Simulation summary

formula & symmetry & case & method & result & experiment \\
\hline
Al12HSr2 & Pm & no spin & DFT-r2SCAN & volume 19 Å³/atom & - \\
AsMgNa & P4/nmm & - & r2SCAN+rVV10 & volume 23 Å³/atom & volume 23.26 Å³/atom (diffraction) \\
InPt2Ti2 & P4/mbm & - & DFT-r2SCAN & formation energy -0.9 eV/atom & - \\
Cs3Cu4Se4 & P2/m & - & DFT-PBE & magnetic moment 0.0 μB/atom & - \\